How well do first-principles methods describe C4H16CoN11O3 (C2/c)?

Volume. Calculations give 8.19 Å³/atom with r²SCAN+rVV10. In the lab it is 8.48 Å³/atom (153 K, diffraction).